With PET-MAD-S 1.6 (machine-learned potential), we obtain for Lu4SnN2S (P-6m2) (remark: without LO-TO splitting) a maximum zone-center phonon frequency (no LO-TO splitting) of 396 cm-1. Calculations on hexagonal Ti$_{4}$ZnC$_{2}$Sb (P-6m2) with PBEsol yield a volume of 14.0 Å³ per atom. Calculations on Cd3ZnO4 (I4/mmm) with r2SCAN yield a density of electronic states g(E) within roughly 0.2 eV on either side of the Fermi level of 0.036 states/eV per atom. With r2SCAN, we obtain for B2 MnPd (Pm-3m) (remark: not the ground state) a density of electronic states g(E) within roughly 0.2 eV on either side of the Fermi level of 0.507 states/eV per atom, a spin polarisation near the Fermi level of -46.09 % and a largest local spin magnetic moment μ$_{spin}$ of 4.237 μB. Measurements on MnPd (CuAuI type, P4/mmm) find an ordered moment of 4.4 μB (for Mn, 298 K, neutron diffraction). With SevenNet-l3i5 (machine-learned potential), we obtain for hexagonal La$_{2}$PtCuP$_{2}$ (P-6m2) a volume of 20.8 Å³ per atom. Calculations on rhombohedral YCd (R-3m) with PET-MAD-S 1.6 (machine-learned potential) yield a volume of 26.1 Å³ per atom. When YCd (Pm-3m) is measured, the volume is 25.72 Å³/atom (diffraction). Calculations on tetragonal silver cadmium iodide (I-42m) (under biaxial strain of -2.4% in the (100) plane) with r2SCAN yield a static relative permittivity of 6.4. Calculations on In2Al2P3As (R3m) with MS0 yield a volume of 23.7 Å³ per atom. With EAM (force field), we obtain for cubic TiMo$_{2}$Cu (F-43m) a minimum optical phonon frequency ω$_{min}$ at the Γ point (imaginary modes negative) of 194.6 cm-1. Calculations on tetragonal LiSr$_{2}$NS (P4/mmm) with PBEsol+D3 yield a minimum optical phonon frequency ω$_{min}$ at the Γ point (imaginary modes negative) of 27.53 cm-1. Calculations on orthorhombic Ga$_{3}$AlBP$_{5}$ (Imm2) with r2SCAN yield a m$_{h}$* (harmonic average over directions) of 0.269 m₀. With rVV10, we obtain for monoclinic gallium oxychloride (GaOCl) (P2$_{1}$/m) a theoretical E$_{gap}$ of 1.90 eV. Calculations on orthorhombic ScSbO$_{4}$ (Cmmm) (under uniaxial strain of +1.6% in the [010] direction) with HSE06 yield a theoretical E$_{g}$ (direct) of 3.407 eV. Calculations on Pb4SSeTe2 (Pmm2) with PBEsol (remark: doubtful: the gap is so narrow that the bands may be inverted) yield an average electron effective mass of 0.13 m₀. Calculations on WN (Pm-3m) with mBEEF yield a density of electronic states g(E) within roughly 0.2 eV on either side of the Fermi level of 0.259 states/eV per atom. With PBEsol, we obtain for MgSc2O4 (Cmcm) (remark: doubtful) a m$_{h}$* (harmonic average over directions) of 1.047 m₀.